NiSe5SF2 (P1) by r2SCAN+rVV10 (remark: doubtful: it includes the strain energy of another functional's geometry) → formation energy per atom -0.56 eV atom⁻¹
In3BAs2Sb2 (Cm) by r²SCAN → a-axis length 14.02 angstrom, b-axis lattice constant 4.211 angstrom, lattice parameter c 7.452 angstrom, mass density 5.726 g/cm3, avg. NN distance r_NN 2.425 angstrom, lattice angle β of the conventional cell 99.15 degrees
BaMgAu2Cd (C2) by SevenNet-l3i5 (machine-learned potential) → bulk modulus 44 GPa
CaCo2Sn2 (I4/mmm), (101) surface, 3.9 Å film by PBEsol → workfunction 4.39 eV
CuGaSiSe4 (I-4), neutral Cu vacancy, 35-atom cell, from the pure elements by r2SCAN+D3(BJ)-ATM → ΔE_f 0.93 eV
ScInS2 (R-3m) by PBEsol → calculated direct gap E_g,dir 1.102 eV
double perovskite Ba2YNbO6 by HSE06@PBE → calculated band-gap energy 4.88 eV [experiment: band gap = 3.8 eV (powder, diffuse reflectance)]
WIr (P4/mmm), (110) facet, 11.7 Å thick film by r²SCAN → average DOS within approximately ±0.2 eV of the Fermi level 0.644 states/eV per atom
Ce2N2Se (P-3m1), (11-20) facet, 3.9 Å thick film by PET-OMat-S+D3(BJ) (machine-learned potential) → surface energy σ 1.14 J/m^2
2H-NbSe2 (P63/mmc), neutral Nb vacancy, 24-atom cell, Se-rich by PET-OMAD-S (machine-learned potential) (remark: doubtful: it includes the strain energy of another functional's geometry) → ΔE_f 2.07 eV
HfPt4S4Se6 (Cm) by MACE-MPA-0+D3(BJ) (machine-learned potential) → lowest optical phonon frequency at Γ (imaginary shown as negative) 34.07 cm-1
CdIn4As4Se (R3m), Ge on the As site (Ge_As) (site 1 of 4), 1 out of 16 by PBEsol → energy of substitution 1.23 eV
Ga4TeSe3 (Pmn2_1), neutral Te-site vacancy (V_Te), 32-atom supercell, referenced to the pure elements by SevenNet-0+D3(BJ) (machine-learned potential) → ΔE_f 1.86 eV
Pd6Ag2Ge (P-62m), neutral Ag vacancy, 27-atom cell, from the pure elements by r²SCAN → ΔE_f 1.35 eV
Ti2Si (I4/mcm), (100) facet, 12.2 Å thick film by PBEsol → workfunction 3.08 eV
Lu3NiGa2In2Ge (Amm2) by r²SCAN → mass density 9.594 g/cm3, avg. NN distance r_NN 2.716 angstrom, a-axis length 4.149 angstrom, b-axis lattice constant 12.15 angstrom, lattice parameter c 7.039 angstrom, average nearest-neighbor distance around Ge (CN = 12) 2.981 angstrom
Si2GeSn (Ama2), (100) surface, 8.0 Å film, hydrogen-capped by HSE06 → valence band maximum below the vacuum level 4.91 eV
Np (P4/nmm), (100) surface, 9.1 Å film by r²SCAN → workfunction 3.54 eV
Mo2WVSe5Te3 (Pm) by LDA → average DOS within approximately ±0.4 eV of the Fermi level 0.413 states/eV per atom
Ti2Ta3Ge3 (P63/mcm), neutral Ti vacancy, 32-atom cell, from the pure elements by mBEEF (remark: doubtful: it includes the strain energy of another functional's geometry) → ΔE_f 2.20 eV
In2Ga2AsSb3 (Amm2) by SOGGA → formation energy per atom -0.06 eV atom⁻¹
TiCu2 (Fd-3m), vanadium on the Ti site, 1 out of 8 by HSE06 → average DOS within approximately ±0.4 eV of the Fermi level 0.422 states/eV per atom, spin polarization near E_F -6.92 %, maximum local spin moment 2.991 Bohr magnetons
Sr2Pt2Sn (C2/c), (010) facet, 8.9 Å thick film by r2SCAN+SOC → workfunction 3.16 eV
InGa3PAs3 (P3m1), Te on the P site (Te_P), 1 out of 4 by MACE-MPA-0 (machine-learned potential) → energy of substitution -0.10 eV
CrB-type VB (Cmcm) by SCAN+rVV10 (remark: doubtful: it includes the strain energy of another functional's geometry) → formation energy per atom -0.89 eV atom⁻¹ [experiment: formation enthalpy = -33.1 kcal/mol (298 K)]
wolframite-type MgMoO4, Ge on the O site (Ge_O) (next to 1 Mg and 2 Mo), 1 out of 16 by vdW-DF-cx → net spin magnetic moment per cell 0.000 Bohr magnetons, maximum local spin moment 0.619 Bohr magnetons
H3OBr, neutral H-site vacancy (V_H) in a sheet, cell size N_atoms = 35 by PBEsol (remark: doubtful) → valence band maximum below the vacuum level 7.35 eV
Co2Cu3Al2 (R3m) by SevenNet-l3i5 (machine-learned potential) → formation energy per atom -0.01 eV atom⁻¹
Ta2VO6 (P-31m), (11-20) surface, 7.7 Å film by PBEsol → maximum local spin moment 1.548 Bohr magnetons
Sn2HgBi2 (P-1), (001) facet, 5.7 Å thick film by MACE-MPA-0 (machine-learned potential) → surface energy σ 0.43 J/m^2
Ba2LaNbO6 (C2/m), Ir on the Nb site (Ir_Nb), 1 out of 4 by optB88-vdW → net spin magnetic moment per cell 2 Bohr magnetons
Fe4RhPd4 (I4/mmm), (100) facet, 7.9 Å thick film by PBEsol → magnetic moment 1.49 μB per atom